PBE predicts that the (010) surface of FeCoB [Ima2] (5.0 Å film) has a net magnetization of 1.14 Bohr magnetons per atom.

r²SCAN predicts that calcium hexaboride [Pm-3m] has a volume of 10.1 A^3/atom. In experiments on it, the volume is 10.21 Å³/atom (diffraction).

r²SCAN gives a (1 1 0) slab of Heusler VMn<sub>2</sub>Al (8.1 Å slab) (remark: doubtful) an electron work function of 4.87 eV.

PET-OMat-S (machine-learned potential) gives a (11-20) slab of NiPt [P-6m2] (8.0 Å slab) a specific surface energy of 2.22 J m-2.

r²SCAN gives a (11-20) slab of CaAlAs [P3m1] (4.0 Å slab) an ionisation energy of 3.84 eV.

r2SCAN0 predicts that cobalt chloride [C2/m] has a theoretical widest band gap in the vicinity of the Fermi level of 5.586 eV, a theoretical highest occupied to lowest unoccupied eigenvalue gap of 5.586 eV and a maximum site-projected spin moment of 2.728 μB. In the lab, CoCl2 (R-3m) shows an optical gap of 3.35 eV (single crystal, charge-transfer absorption edge). In the lab, CoCl2 (rhombohedral, R-3m) shows an ordered moment of 3.1 μB (for Co, neutron diffraction).

r2SCAN+rVV10 predicts that SnSiO<sub>4</sub> [P2] (remark: doubtful) has a harmonic mean of the directional hole effective masses of 4.680 m_e.

r²SCAN gives an isolated sheet of silicon phosphide a theoretical widest band gap in the vicinity of the Fermi level of 2.135 eV and a theoretical highest occupied to lowest unoccupied eigenvalue gap of 2.135 eV.

r2SCAN+D3(BJ) predicts that a neutral Hf vacancy (next to 3 Se and 3 Te) in HfTaSe3Te [Pm] (24-atom cell) has a DOS near E<sub>F</sub> (about ±0.4 eV) of 0.352 states/eV per atom.

WC gives AlGe<sub>10</sub>Si [P1] (mid pair) (remark: doubtful: it includes the strain energy of another functional's geometry) a defect pairing energy (negative when pairing is favourable) of 0.094 eV.

LDA gives ScIn3O6 [R3] a lattice parameter a of 5.417 Å, a cell length c of 14.36 Å, a crystal density of 6.627 g cm⁻³, a mean nearest-neighbour (NN) spacing of 2.086 Å and a mean nearest-neighbour (NN) distance of indium for a coordination number of 6 of 2.177 Å.

PET-MAD-S 1.6 (machine-learned potential) gives the neutral point defect In<sub>i</sub> in 2H-indium arsenide (36-atom supercell at -3% equibiaxial strain parallel to (0001), In-rich growth conditions) an E<sub>form</sub> of 1.72 eV.

PET-MAD-S 1.6 (machine-learned potential) gives W2AlN [P63/mmc] a shear modulus (VRH average) of 148.8 GPa, an aggregate Young's modulus Y (VRH) of 374.5 GPa, an elastic stiffness constant C<sub>11</sub> of 441.4 GPa, an elastic stiffness constant C<sub>12</sub> of 203.5 GPa, an elastic stiffness constant C<sub>13</sub> of 107.8 GPa and an elastic stiffness constant C<sub>33</sub> of 611.8 GPa.

PBE predicts that the (010) surface of Ga2AlNP2 [Cm] (7.3 Å film) has a CBM depth below vacuum of 3.79 eV.

LAK predicts that a (1 0 0) slab of zirconia [P4<sub>2</sub>/nmc] (7.2 Å slab) (remark: doubtful: it includes the strain energy of another functional's geometry) has a specific surface energy of 1.23 J m-2. When ZrO2 (tetragonal, P42/nmc) is measured, the mean surface energy is 0.9 J/m² (powder, nanostructure, surface enthalpy, nanocrystalline, area from XRD crystallite size, oxide melt solution calorimetry).

PBE gives the point defect Ge<sub>As</sub> in a sheet of TaAsBr (doped with 14.3% germanium) a vertical height h between the lowest and highest atoms of 3.531 Å, an average bond length at the dopant site (3 nearest neighbors) of 2.595 Å and a relative change in area per atom of 0.958 %.

LDA predicts that an isolated sheet of HfSbCl [P3m1] (1 monolayer) has a DOS near E<sub>F</sub> (about ±0.2 eV) of 0.541 states/eV per atom.

LDA predicts that Pt<sub>4</sub>Ag<sub>4</sub>MgPb<sub>3</sub> [Pmm2] (remark: doubtful: the cell and its end members may not have kept one structure) has an energy of mixing ΔE<sub>mix</sub> (reference states: PtAgPb and PtAgMg, both in space group Imma) of -5.551 meV per atom.

PBEsol predicts that a (1 0 0) slab of orthorhombic lithium thiogallate (9.8 Å slab) has a CBM depth below vacuum of 3.60 eV.

r2SCAN+rVV10 predicts that the point defect Ta<sub>Sn</sub> in SnSSe [P-3m1] (doped with 12.5% tantalum) (remark: doubtful: the moment doesn't fit the electron count, so bands are partly filled on this k-mesh) has a net spin magnetization integrated over the cell of 0.561 μB and a maximum site-projected spin moment of 0.182 μB.

PBEsol gives the point defect Cl<sub>O</sub> (site 1 of 5) in Ba<sub>2</sub>ScTaO<sub>6</sub> [Pmm2] (1 of 24 replaced) a lattice parameter a of 4.229 Å, a b of 8.244 Å, a cell length c of 4.075 Å, an average bond length at the dopant site (2 nearest neighbors) of 2.458 Å and a relative variation of the volume per atom of 2.802 %.

HSE06@PBE predicts that a (11-20) slab of In<sub>3</sub>P<sub>2</sub>As [P3m1] (6.3 Å slab) has a theoretical min. direct gap of 1.509 eV.

WC predicts that the neutral point defect v<sub>Ga</sub> (site 3 of 5) in Ga<sub>5</sub>As<sub>4</sub>Sb [Cm] (vs. pure elements, 30 atoms/cell) (remark: doubtful: it includes the strain energy of another functional's geometry) has an E<sub>form</sub> of 1.15 eV.

PET-MAD-S 1.6 (machine-learned potential) predicts that the (10-10) surface of Hf2TiN3 [P-3m1] (8.2 Å film) has a specific surface energy of 2.82 J m-2.

PBEsol gives a (11-20) slab of NiAg [P-6m2] (8.1 Å slab) a near-E<sub>F</sub> spin polarization of -60.52 % and a maximum site-projected spin moment of 0.465 μB.

PBEsol gives BaSrLiReO6 [F-43m] an electron effective mass m* of 0.91 m_e.

PBE+D3(BJ) predicts that an isolated sheet of VSnS<sub>4</sub> [P2/m] (3-layer slab) has a DOS near E<sub>F</sub> (about ±0.2 eV) of 0.397 states/eV per atom, a near-E<sub>F</sub> spin polarization of 67.21 % and a maximum site-projected spin moment of 0.713 μB.

PET-MAD-S 1.6 (machine-learned potential) gives the (11-20) surface of GaAl2As2P [P3m1] (5.9 Å film) a specific surface energy of 0.88 J m-2.

LAK gives SrHfSi3O9 [P-6c2, no. 188] an electron effective mass m* of 0.52 m_e.

RPBE predicts that the neutral point defect O<sub>i</sub> in lanthanum aluminate [I4/mcm] (vs. pure elements, 40 atoms/cell) (remark: doubtful: it includes the strain energy of another functional's geometry) has an E<sub>form</sub> of 3.23 eV.

PBEsol predicts that a (0 0 1) slab of cassiterite (tin dioxide) (9.6 Å slab) has a CBM depth below vacuum of 5.98 eV. In experiments on SnO2 (P42/mnm), the electron affinity is 4.3 eV.

LDA gives the neutral point defect v<sub>Fe</sub> in orthorhombic iron disulfide (supercell size: 48 atoms, chemical potential limit: Fe-rich) (remark: doubtful: it includes the strain energy of another functional's geometry) an E<sub>form</sub> of 3.61 eV.